Formula; Space group; Functional; Atomic volume [A^3/atom]; measured
Sc3AlN; Pm-3m; r²SCAN; 17.1; -
Ba2PtZn; R3m; r²SCAN; 37.8; -
P₂Te₃O₁₁; P2₁/c; r2SCANh; 14.0; volume 13.78 Å³/atom (diffraction)
Y₄Al₄O₁₁; P1; r²SCAN; 10.7; -
KNb₄O₅F; P4/mmm; r²SCAN; 13.2; volume 13.15 Å³/atom (diffraction)
BaBS₃; P1; r²SCAN; 25.8; -
MnPd₆Zn₅; Cmmm; r²SCAN; 14.1; -
ordered Hf₀.₅Zr₂.₅Zn₂; P4/mmm; r²SCAN; 19.3; -
Cu₂CdGeTe₃Se; Cm; HSE06; 27.4; -
CrSi2-type niobium digermanide; -; r²SCAN; 16.2; -
Ba₃GeO₄; Pnma; r²SCAN; 19.8; -
In7Te; Fm-3m; r2SCAN+rVV10; 27.2; -